Task: estimate the WC result for marcasite-type FeSe2 [Pnnm] (-1% biaxial strain in the (010) plane).
Answer: wavenumber of the lowest-lying optical phonon at the Brillouin zone centre (negative if imaginary) 148.2 cm⁻¹

Task: estimate the DFT (PBEsol) result for tetragonal ordered In0.5Al0.5P [P-4m2, tetragonal] ((001) in-plane biaxial strain of +1%).
Answer: wavenumber of the lowest-lying optical phonon at the Brillouin zone centre (negative if imaginary) 59.45 cm⁻¹, ⟨ε_∞⟩ 9.670 and orientationally averaged refractive index in the long-wavelength limit 3.110
Experiment gives In0.5Al0.5P (alloy, F-43m) a refractive index of 2.9251 (film, at 1735.21 nm, spectroscopic ellipsometry at 1.735 µm).

Q: What does SevenNet-0 (machine-learned potential) give for hexagonal ordered InGa0.5Al0.5S3 [P-6m2, hexagonal]?
A: The wavenumber of the lowest-lying optical phonon at the Brillouin zone centre (negative if imaginary) is -66.13 cm⁻¹.

Q: What does GFN1-xTB (tight binding) give for fluorite-type CoSi2 [Fm-3m] (+2.4% biaxial strain in the (001) plane)?
A: The wavenumber of the lowest-lying optical phonon at the Brillouin zone centre (negative if imaginary) is 266.0 cm⁻¹.

Task: estimate the DFT (PBE) result for InGa2AlSb4 [Cm].
Answer: wavenumber of the lowest-lying optical phonon at the Brillouin zone centre (negative if imaginary) 17.71 cm⁻¹

Q: What does DFT (PBE) give for orthorhombic YScAlN3 [Imm2, orthorhombic]?
A: The wavenumber of the lowest-lying optical phonon at the Brillouin zone centre (negative if imaginary) is -231.8 cm⁻¹.

Task: estimate the DFT (PBEsol) result for cubic CsNaMnH6 [F-43m, cubic] (remark: doubtful).
Answer: wavenumber of the lowest-lying optical phonon at the Brillouin zone centre (negative if imaginary) -346.9 cm⁻¹

Task: estimate the PET-OMat-S (machine-learned potential) result for YInN2 [P4/mmm].
Answer: wavenumber of the lowest-lying optical phonon at the Brillouin zone centre (negative if imaginary) 116.2 cm⁻¹

Q: What does PET-OMat-S (machine-learned potential) give for trigonal Y2NAs [P3m1, trigonal]?
A: The wavenumber of the lowest-lying optical phonon at the Brillouin zone centre (negative if imaginary) is 66.14 cm⁻¹.

Q: What does r2SCAN meta-GGA give for tetragonal TiHfCN [P4/mmm, tetragonal] (ε_[001] = +1.6%, uniaxial)?
A: The wavenumber of the lowest-lying optical phonon at the Brillouin zone centre (negative if imaginary) is 216.2 cm⁻¹.

Task: estimate the r2SCAN+D3(BJ)-ATM result for alpha-V2O5 [Pmmn].
Answer: wavenumber of the lowest-lying optical phonon at the Brillouin zone centre (negative if imaginary) 64.35 cm⁻¹, ⟨ε_∞⟩ 5.135 and orientationally averaged refractive index in the long-wavelength limit 2.266
Experimentally, V2O5 (Pmmn) has an electronic permittivity of 4 and a refractive index of 2.42.

Task: estimate the DFT (PBE) result for a freestanding sheet of ordered Zr0.5Ti0.5Se2 (+1.6% in-plane biaxial strain).
Answer: wavenumber of the lowest-lying optical phonon at the Brillouin zone centre (negative if imaginary) -96.06 cm⁻¹

Task: estimate the PET-OMat-S (machine-learned potential) result for trigonal GeSi5C6 [P31m, trigonal] (constrained to the SnSi5C6 lattice).
Answer: wavenumber of the lowest-lying optical phonon at the Brillouin zone centre (negative if imaginary) 225.2 cm⁻¹

Q: What does MACE-MPA-0 (machine-learned potential) give for trigonal Mo2Nb4C3N3 [P3m1, trigonal]?
A: The wavenumber of the lowest-lying optical phonon at the Brillouin zone centre (negative if imaginary) is -28.76 cm⁻¹.

Task: estimate the PET-OMat-S (machine-learned potential) result for epsilon-cobalt monosilicide ((001) in-plane biaxial strain of +1%).
Answer: wavenumber of the lowest-lying optical phonon at the Brillouin zone centre (negative if imaginary) 171.9 cm⁻¹

Task: estimate the DFT (PBE) result for rhombohedral ordered MgSn0.5Ge0.5O3 [R3, rhombohedral].
Answer: wavenumber of the lowest-lying optical phonon at the Brillouin zone centre (negative if imaginary) 196.2 cm⁻¹, ⟨ε_∞⟩ 4.161, orientationally averaged refractive index in the long-wavelength limit 2.040 and n_e − n_o 0.019

Task: estimate the PET-OMat-S (machine-learned potential) result for monoclinic Sn2Bi2Se5 [Cm, monoclinic].
Answer: wavenumber of the lowest-lying optical phonon at the Brillouin zone centre (negative if imaginary) 27.84 cm⁻¹

Q: What does DFT (PBE) give for antiperovskite CdCNi3 [Pm-3m, cubic]?
A: The wavenumber of the lowest-lying optical phonon at the Brillouin zone centre (negative if imaginary) is 125.0 cm⁻¹.

Task: estimate the PET-OMAD-S (machine-learned potential) result for zinc-blende Si0.5Ge0.5 ((110) in-plane biaxial strain of +2.4%).
Answer: wavenumber of the lowest-lying optical phonon at the Brillouin zone centre (negative if imaginary) 383.7 cm⁻¹

Q: What does r2SCAN meta-GGA give for In2GaAs2Sb [P-3m1] (-2.4% biaxial strain in the (0001) plane, other dimensions held)?
A: The wavenumber of the lowest-lying optical phonon at the Brillouin zone centre (negative if imaginary) is 66.05 cm⁻¹.

Task: estimate the PBE+D3(BJ) result for hexagonal tungsten disulfide [P63/mmc, hexagonal] ((0001) in-plane biaxial strain of +2.4%).
Answer: wavenumber of the lowest-lying optical phonon at the Brillouin zone centre (negative if imaginary) 28.36 cm⁻¹, ⟨ε_∞⟩ 11.94 and orientationally averaged refractive index in the long-wavelength limit 3.455
Experimentally, unstrained WS2 (3R, R3m) has an electronic permittivity of 6.8 (along c, from reflectance at 0.83 um, at liquid-nitrogen temperature). Experimentally, unstrained WS2 (P63/mmc) has a refractive index of 3.75 (at 1550 nm, in the basal plane, spectroscopic ellipsometry).

Task: estimate the DFT (PBE) result for a freestanding sheet of MoSSe (+3.6% uniaxial strain along the shortest lattice vector, other dimensions fixed).
Answer: wavenumber of the lowest-lying optical phonon at the Brillouin zone centre (negative if imaginary) 195.2 cm⁻¹

Task: estimate the GFN1-xTB (tight binding) result for GeSi2 [P3m1].
Answer: wavenumber of the lowest-lying optical phonon at the Brillouin zone centre (negative if imaginary) 62.96 cm⁻¹

Q: What does DFT-LDA give for antiferrodistortive strontium titanate (under biaxial strain of -3% in the (001) plane, other dimensions fixed)?
A: The wavenumber of the lowest-lying optical phonon at the Brillouin zone centre (negative if imaginary) is 114.8 cm⁻¹.

Q: What does PBE+D3(BJ) give for trigonal ordered InSe0.75S0.25 [P3m1, trigonal]?
A: The wavenumber of the lowest-lying optical phonon at the Brillouin zone centre (negative if imaginary) is 20.74 cm⁻¹.

Q: What does MACE-MPA-0 (machine-learned potential) give for orthorhombic TiWO5 [Pmn21, orthorhombic]?
A: The wavenumber of the lowest-lying optical phonon at the Brillouin zone centre (negative if imaginary) is 35.96 cm⁻¹.

Task: estimate the SevenNet-0 (machine-learned potential) result for cubic Cu3Ga [Pm-3m, cubic] (constrained to the Ni3Ga lattice).
Answer: wavenumber of the lowest-lying optical phonon at the Brillouin zone centre (negative if imaginary) 146.8 cm⁻¹

Task: estimate the PET-MAD-S 1.6 (machine-learned potential) result for rhombohedral InBSb2 [R3m, rhombohedral].
Answer: wavenumber of the lowest-lying optical phonon at the Brillouin zone centre (negative if imaginary) 50.66 cm⁻¹

Task: estimate the SevenNet-l3i5 (machine-learned potential) result for FeRhGe [P-62m].
Answer: wavenumber of the lowest-lying optical phonon at the Brillouin zone centre (negative if imaginary) 88.21 cm⁻¹

Task: estimate the MACE-MPA-0 (machine-learned potential) result for rock-salt barium selenide ((001) in-plane biaxial strain of +1.6%).
Answer: wavenumber of the lowest-lying optical phonon at the Brillouin zone centre (negative if imaginary) 91.65 cm⁻¹

Q: What does SevenNet-l3i5 (machine-learned potential) give for trigonal HfTi2N3 [P-3m1, trigonal]?
A: The wavenumber of the lowest-lying optical phonon at the Brillouin zone centre (negative if imaginary) is 123.9 cm⁻¹.

Q: What does DFT (PBEsol) give for NaSrP [P-62m] (+1% biaxial strain in the (0001) plane)?
A: The wavenumber of the lowest-lying optical phonon at the Brillouin zone centre (negative if imaginary) is 90.32 cm⁻¹.